Crystal  Symmetry  Case  experiment  Theory  Remark  Result
Al1 As2 In2 P1 (010)  Imm2  18.7 Å thick film  -  SCAN  doubtful: it includes the strain energy of another functional's geometry  surface energy 0.60 J/m²
Cl1 Tl1  Cmcm  Te replacing Cl (Te_Cl), 1 of 12 replaced  -  r2SCAN  -  net spin moment of the cell 0.996 μB; largest spin moment on one atom 0.350 μB
Zn2AsBr  R3m  sheet, 3 layers  -  PBE+D3  -  calculated band gap 0.00 eV
ordered SrSe0.75S0.25  Pm-3m  neutral antisite S on the Se sublattice (S_Se), relative to the pure elements, supercell of 32 atoms  -  PET-OMat-S (machine-learned potential)  -  formation energy -0.17 eV
Ni1 Si2 Zr1 (100)  Pmn21  7.7 Å thick film  -  PBEsol  -  mean distance to the nearest neighbour 2.409 Å; distance between the film's outermost nuclei 6.028 Å; shortest distance between two atoms 2.281 Å
BaSrF4  R-3m  (11-20) surface, 4.3 Å film  -  LDA (VWN)  -  calculated band gap 5.91 eV
Fe2 Si2 Y1 (100)  I4/mmm  3.9 Å thick film  -  PBEsol  doubtful  surface energy 2.41 J/m²
L10 NiFe (110)  -  10.7 Å thick film  -  PBEsol  -  net magnetic moment 1.67 μB per atom
ScTiN2  R-3m  neutral Ti-on-Sc antisite, 28-atom cell  -  PBE  -  density of states within about 0.4 eV of the Fermi level 0.321 states/eV per atom
face-centered tetragonal In (110)  -  14.6 Å thick film  In (I4/mmm): mean surface energy 0.63 J/m² (generally measured just below melting point)  MACE-MPA-0 (machine-learned potential)  doubtful  surface energy 0.36 J/m²
Al2 Co1 Ni1 (110)  Pmm2  6.5 Å thick film  -  PBE  -  mean distance to the nearest neighbour 2.433 Å; distance between the film's outermost nuclei 4.674 Å; shortest distance between two atoms 2.372 Å
Cu  -  (111) film, about 10 Å thick, with Ni for the outermost Cu  -  PBEsol  -  density of states within about 0.2 eV of the Fermi level 1.043 states/eV per atom; spin polarisation near the Fermi level -54.21 %; largest spin moment on one atom 0.421 μB
Ag1 Au1 Ba2 Bi2 (11-20)  P-6m2  10.0 Å thick film  -  PBEsol  -  ionization potential 3.23 eV
AlN  F-43m  (110) surface, 6.2 Å film  AlN (P63mc): electron affinity 1.9 eV  PBEsol+D3(BJ)  -  electron affinity 3.29 eV
ZrGeO4  Cmmm  (100) surface, 13.1 Å film  -  PBE  -  ionization potential 7.72 eV
ordered CoGe0.5Si0.5 (001)  P21  17.9 Å thick film  -  r2SCAN  -  surface energy 2.01 J/m²
Mg1 O3 Zn2  P3m1  -  -  PBE+D3(BJ)  doubtful: it includes the strain energy of another functional's geometry  formation energy -1.82 eV per atom
Ge1 Se6 Sn2  C2/m  free-standing 2D crystal, 1-layer-thick film  -  r2SCAN+D3(BJ)  -  cleavage energy 0.30 J/m²
Al4 C5 Hf1 Zr1  R3m  P replacing C (P_C) (site 4 of 5), 1 of 15 replaced  -  r2SCAN  -  density of states within about 0.4 eV of the Fermi level 0.105 states/eV per atom
In1 Sc3  -  (111)-oriented slab, ~8 Å thick, outermost In replaced by Al  -  PBEsol  -  density of states within about 0.2 eV of the Fermi level 1.541 states/eV per atom
CuPt-ordered In0.5Al0.5P (11-20)  -  6.0 Å thick film  -  LDA  -  electron affinity 5.02 eV
ScNi2  Fd-3m  -  a = 6.906 Å (diffraction)  PBEsol  -  lattice constant a 6.811 Å
C1 O4 Si1  -  (010)-oriented slab, ~8 Å thick, indexed on the ordered crystal's axes, outermost O replaced by Te  -  PBE  -  ionization potential 5.30 eV
Li1 Ni1 Zn2  Fm-3m  W replacing Li (W_Li), x_W = 12.5%  -  LDA  -  density of states within about 0.4 eV of the Fermi level 0.448 states/eV per atom
Mg4MnO5  R-3m  neutral O vacancy (site 3 of 3), 40-atom cell  -  LDA  -  net spin moment of the cell 19.99 μB; largest spin moment on one atom 4.448 μB
In1 N4 Sc1 Y2  R-3m  Ca replacing Sc (Ca_Sc), 1 of 4 replaced  -  PBEsol  -  substitution energy 3.01 eV
Br1 Cu3 I2 (100)  Imm2  6.3 Å thick film  -  PBE  -  ionization potential 5.04 eV
Ga1 Te2 Tl1  I4/mcm  -  -  r2SCAN  -  shear modulus (Hill average) 14.60 GPa; Young's modulus (Hill average) 36.71 GPa; elastic constant C11 36.86 GPa; elastic constant C12 17.95 GPa; elastic constant C13 13.70 GPa; elastic constant C33 67.85 GPa
Li3 Mg1  Fm-3m  -  -  PET-OMAD-S (machine-learned potential)  -  shear modulus (Hill average) 6.86 GPa; Young's modulus (Hill average) 18.33 GPa; energy of mixing from Li and Mg in the Im-3m structure -31.85 meV/atom; Poisson's ratio (Hill average) 0.336
Cl2 N2 Sb1 V1  R3m  free-standing 2D crystal, 2-layer slab  -  PBE+D3(BJ)  -  cleavage energy 0.30 J/m²
ordered Al0.5Ga1.5O3  Cm  -  -  PET-OMAD-S (machine-learned potential)  -  bulk modulus 171 GPa
Ga1 In5 Se6  Cm  free-standing 2D crystal, 1-layer-thick film  -  LDA  doubtful  ionization potential 6.11 eV